- Zr5Sb3N (space group P63/mcm, No. 193): DFT (r2SCAN) ρ_calc 7.82 g/cm^3, E_compound − E_competing phases 30 meV per atom, cohesion energy 5.58 eV atom⁻¹, total density of states (TDOS) at E_F 0.64 per eV per atom
- InTaS2 (space group P-6m2, No. 187): DFT (r2SCAN) modulus of rigidity (G) 32 GPa, tensile modulus 81 GPa
- NbCoRu (space group P63/mmc, No. 194), (10-12)-oriented surface: DFT (r2SCAN) surface energy σ 2.6 J/m²
- scheelite-type YVO4 (space group I41/a, No. 88): r²SCANh atomic volume 12 Å3/atom [experiment: YVO4 (I41/amd): volume 13.28 Å³/atom (diffraction)]
- La3Te4 (space group I-43d): DFT (PBEsol) atomic volume 31 Å3/atom [experiment: volume 31.88 Å³/atom (diffraction)]
- rocksalt-derived Mg2NbN3 (space group C2/m, No. 12): hybrid DFT (HSE06) formation energy -1.1 eV atom⁻¹
- ZnMn2F6 (space group P42/mnm, No. 136): r²SCAN+U ⟨γ⟩_Wulff 0.61 J/m², surface area fraction of the dominant form on the equilibrium crystal shape 46 %, Wulff shape flatness 1, elongation of the equilibrium crystal shape 1.045, degree of sphericity of the equilibrium crystal habit 0.93, energy of formation for a particle 5 nanometres in size -2.772 eV atom⁻¹
- Ca4Sb2O9 (space group P-3c1, No. 165): hybrid DFT (HSE06) calculated min. direct gap 4.94 eV
- Y5Zr3N8 (space group R-3m, No. 166), neutral vacant nitrogen site (Va_N): DFT (r2SCAN) vacancy-induced Δμ_tot 0.00 μB
- β-SnS (space group Cmcm, No. 63), nitrogen in an interstitial position (N_i): the study of a defect (r²SCAN+rVV10, against HSE06's band edges) defect formation energy (DFE) with E_F at the center of the band gap, under defect-favoring growth conditions 2.47 eV, ΔE_f of the interstitial (E_F at mid-gap, μ of the pure element) 1.44 eV
- Hf2Al (space group I4/mcm, No. 140), (310)-oriented surface: DFT (r2SCAN) surface energy σ 2.0 J/m²
- Li2ZnGeS4 (space group Pc, No. 7): DFT (r2SCAN) ρ_calc 2.90 g/cm^3, E_compound − E_competing phases -24 meV per atom, cohesion energy 3.57 eV atom⁻¹ [experiment: Li2ZnGeS4 (α, orthorhombic): density 2.922 g/cm³ (X-ray density)]
- Ni2V4O9 (space group P-3c1, No. 165): hybrid DFT (HSE06) atomic volume 10 Å3/atom
- TaMo4 (space group I4/mmm, No. 139): DFT (r2SCAN) formation energy -0.1 eV atom⁻¹
- Ga2AlAsTe3 (space group P2221, No. 17): DFT (r2SCAN) atomic volume 29 Å3/atom
- ordered Mg0.6Hg0.4Se (space group C2, No. 5): hybrid DFT (HSE06) calculated min. direct gap 1.99 eV
- Ge3As2P (space group C2/m, No. 12): DD-r²SCANH with spin-orbit coupling calculated VBM–CBM gap 1.3 eV
- Zn2SiO4-IV, cobalt substituting for silicon (Co_Si): r²SCAN, against HSE06's band edges donor depth below E_c 3.69 eV, acceptor level above the VBM 2.81 eV, ionization energy of the deepest defect level, measured from the nearer band edge 1.84 eV
- FeSn2 (space group I4/mcm, No. 140): BEEF-vdW maximum atomic magnetic moment μ_max 2.13 μB, μ_0M_s 0.00 T, modulus of the electron spin polarization P(E_F) 0.00 %, ferromagnetic stabilization energy relative to the lowest competing magnetic order -49 meV per magnetic atom [experiment: ordered moment 1.7 μB (for Fe, at 5 K)]
- ordered Ta0.25Nb0.75C (space group Cmmm, No. 65), dilute Li dopant: DFT (r2SCAN) solution enthalpy ΔH_sol of lithium 0.50 eV, enthalpy of solution of Li at saturation 0.72 eV, ΔV per Li atom -1.6 Å^3
- DyMn2SiC (space group Cmcm, No. 63): DFT (r2SCAN) formation energy -0.5 eV atom⁻¹
- Ba3Si4P6 (space group P21/m, No. 11): hybrid DFT (HSE06) atomic volume 24 Å3/atom [experiment: volume 23.99 Å³/atom (diffraction)]
- stannite-type CuZn2InS4: r²SCAN with spin-orbit coupling Rashba-like share of the spin pattern at the bottom of the conduction band (r2SCAN meta-GGA) 0.00 %, r2SCAN VBM valley splitting 0.000 meV
- La2N2S (space group C2/c): r²SCAN+rVV10 formation energy -1.8 eV atom⁻¹
- CaPbTe2 (space group R-3m, No. 166), neutral vacant lead site (Va_Pb): r²SCAN+rVV10 vacancy-induced Δμ_tot 0.00 μB
- TiV2S3 (space group Pnma, No. 62), treated as non-magnetic: DFT (r2SCAN) formation energy -1.2 eV atom⁻¹
- La5MgIn3 (space group P63/mcm), (10-10) surface: DFT (r2SCAN) non-dissociative H2O adsorption energy with the r2SCAN functional -0.85 eV
- Ti5TaN6 (space group C2/m, No. 12), dilute Ga dopant: DFT (r2SCAN) E_sol(Ga_N) 4.96 eV, N-site substitutional solution enthalpy of Ga at solute saturation 5.23 eV, Ga_N defect relaxation volume ΔV_rel 12.7 Å^3
- Ag2MgSiSe3S (space group Cm), (010) surface: DFT (r2SCAN) surface energy σ 0.5 J/m²
- LiCu2 (space group Fd-3m, No. 227), (210)-oriented surface: DFT (r2SCAN) electron work function 3.8 eV
- CdAlAsSe (space group R3m, No. 160): DD-RSH-CAM with spin-orbit coupling calculated VBM–CBM gap 2.2 eV
- Zr2Mn3Ir (space group R-3m, No. 166), (10-14)-oriented surface: DFT (r2SCAN) surface energy σ 2.2 J/m²